[GGA-PBE] Na2Te (space group I4/mmm): volumetric mass density = 2.921 g cm⁻³, mean nearest-neighbour distance = 3.176 Å, mean bond length at the Na site for 4-fold coordination = 3.176 Å; vs lab value: Na2Te (Fm-3m): density 2.9 g/cm³
[MACE-MPA-0 (machine-learned potential)] TiCoCu2 (space group Pmmm), (1 1 0) surface plane, 6.5 Å thick: surface energy = 1.4 J m-2
[GGA-PBEsol] Li3SbSe3 (space group R-3): volume per atom = 22 Å^3/atom
[DFT-LDA] HfTi2Fe (space group P4/mmm): volume per atom = 15 Å^3/atom
[PBE0@PBE] InGaSSe (space group P-3m1): calculated widest gap in the density of states around E_F = 2.048 eV, calculated energy gap between occupied and unoccupied states = 2.048 eV
[r²SCAN] ThOSe (space group P4/nmm), neutral selenium vacancy, cell size N_atoms = 24: mean outward displacement of first-shell atoms from the defect site = -0.026 Å, maximum atomic displacement in the host lattice = 0.073 Å
[HSE06@PBE] MoW2S6 (space group Cm), sheet, 1 layer: calculated energy band gap = 2.2 eV
[GGA-PBE] Pb3Sn2S5 (space group C2/m), (0 1 0) surface plane, 6.3 Å thick: surface energy = 0.5 J m-2
[GGA-PBEsol] KCaCO3F (space group P-6m2), (11-20) surface plane, 12.7 Å thick: surface energy = 0.5 J m-2
[SevenNet-0 (machine-learned potential)] layered hexagonal ScN: ΔE_f = -1.8 eV per atom; vs lab value: ScN (Fm-3m): formation enthalpy -285 kJ/mol (298 K)
[r²SCAN] GaAlSb2 (space group Cm), (010) surface, 11.2 Å film (remark: doubtful: it includes the strain energy of another functional's geometry): surface energy = 0.4 J m-2
[PET-OMat-S (machine-learned potential)] Ga2AlB2P5 (space group R3m): bulk modulus K = 99 GPa
[SCC-DFTB (tight binding)] β-tin Si (space group I41/amd), (0 0 1) surface plane, 10.6 Å thick (remark: doubtful): surface energy = 0.6 J m-2; vs lab value: Si (Fd-3m): surface energy 1.24 J/m² (single crystal, solid-vapour)
[r²SCAN] ScAl2Ga3As6 (space group P31m), substitutional titanium on the aluminum site, 1 out of 6 (remark: doubtful: it includes the strain energy of another functional's geometry): energy of substitution = 0.8 eV
[HSEsol] GaSe, 2D sheet, with -1% equibiaxial strain applied in the sheet plane: ionisation energy = 6.5 eV
[GGA-PBEsol] In2AlN3 (space group P3m1), substitutional mercury on the aluminum site, 1 out of 4 (remark: doubtful: the moment doesn't fit the electron count, so bands are partly filled on this k-mesh): net spin magnetization integrated over the cell = 0.558 μ_B, maximum site-projected spin moment = 0.074 μ_B
[GGA-PBE] CoNiCu (space group I4mm), (1 1 0) surface plane, 8.8 Å thick: DOS within ~0.2 eV of E_F = 1.077 states/eV per atom, degree of spin polarisation around E_F = -66.51 %, maximum site-projected spin moment = 1.878 μ_B
[PET-OMat-S (machine-learned potential)] HfPdSi (space group Pnma), neutral palladium vacancy, 24-atom supercell, referenced to the pure elements: formation energy = 2.6 eV
[DFT-LDA] MgZn3O4 (space group P3m1), (11-20) surface plane, 4.8 Å thick: mean nearest-neighbour distance = 1.880 Å, slab thickness between the outermost nuclei = 3.236 Å, minimum interatomic distance = 1.838 Å
[PBE+D3] Sn2GeSi3N8 (space group Pm), substitutional aluminum on the silicon site (site 3 of 3), 1 out of 6 (remark: doubtful: it includes the strain energy of another functional's geometry): energy of substitution = 0.8 eV
[DFT-LDA] WMo3S6Se2 (space group Pmm2): calculated widest gap in the density of states around E_F = 0.864 eV, calculated energy gap between occupied and unoccupied states = 0.864 eV
[DFT-LDA] NaCl-type CaSe, (0 0 1) surface plane, 8.8 Å thick: conduction band minimum below the vacuum level = 2.9 eV; vs lab value: CaSe (Fm-3m): electron affinity 2.32 eV (temperature dependence of conductivity and thermionic emission)
[PW91] ThSi2-type BaGe2 (space group I41/amd), (1 1 0) surface plane, 8.3 Å thick (remark: doubtful: it includes the strain energy of another functional's geometry): surface energy = 0.5 J m-2
[DFT-LDA] HfGeO4 (space group Cmmm), neutral hafnium vacancy, cell size N_atoms = 24: calculated widest gap in the density of states around E_F = 2.417 eV, calculated energy gap between occupied and unoccupied states = 0.000 eV